Computed values

A (11-20)-oriented surface of AuInTe2 in P3m1, #156 (thickness t = 9.1 Å) was studied in LDA, where its EA equals 4.27 eV. Within HSE06, a sheet of PbMnCl2I2 in P2/m, #10 (2 ML) (remark: doubtful: the step to a band edge, which was taken from another method's bands, may not hold here) is found to have an EA of 3.22 eV. Within PBEsol, the (100) surface of RbAuI3 in C2/m (11.7 Å film) is found to have an EA of 4.38 eV. Experimentally, GeSe (Pnma) has an electron affinity of 4.27 eV (ionisation energy less the band gap). Within WC, a sheet of α-germanium monoselenide (3 ML) is found to have an EA of 3.70 eV.